## Nowotny–Juza lithium zinc phosphide, r²SCAN-relaxed geometry
evGW0 results
calculated electronic band gap: 2.15 eV
lab value: band gap 2.04 eV (optical measurement at room temperature)

## delta-tantalum nitride
RPBE results
formation energy from the elements: -0.64 eV atom⁻¹
lab value: TaN (phase not stated): formation enthalpy -243.3 kJ/mol (298 K)

## chalcopyrite ZnSiP2 (I-42d)
revPBE results
calculated minimum direct band gap: 1.45 eV
lab value: smallest direct gap 3.03 eV (80 K, thermoreflection)

## zirconium silicon sulfide (P4/nmm, no. 129)
r2SCAN+rVV10 results
cohesive energy: 6.02 eV atom⁻¹

## inverse spinel NiFe2O4 (Imma)
DFT (r2SCAN) results
remark: the highest of several in any direction; with HSE06's ε∞
longitudinal optical phonon frequency at the Γ point: 704 cm^-1

## NiNb2O6 (Pbcn)
DFT (PBE) results
m_spin(Ni): 1.54 μ_B

## hcp cadmium (P6_3/mmc, no. 194)
revPBE+D3 results
G_iso: 23.3 GPa
orientation-averaged Young's modulus: 61.5 GPa
ν_iso: 0.323
C11: 109 GPa
C12: 47.0 GPa
C13: 42.3 GPa
lab value: shear modulus 24 GPa (polycrystal, cast block, average over directions, torsion), Young's modulus 50 GPa (hcp), Poisson's ratio 0.3 (polycrystal, 295 K), C11 121 GPa (hexagonal, single crystal, 293 K, isothermal), C12 40.4 GPa, C13 39.9 GPa (single crystal, 300 K)

## chromite (FeCr2O4)
vdW-DF2 results
net magnetization: 0.29 μB per atom
lab value: saturation moment per atom 0.12 μB (spinel, 4.2 K, at 10 kOe)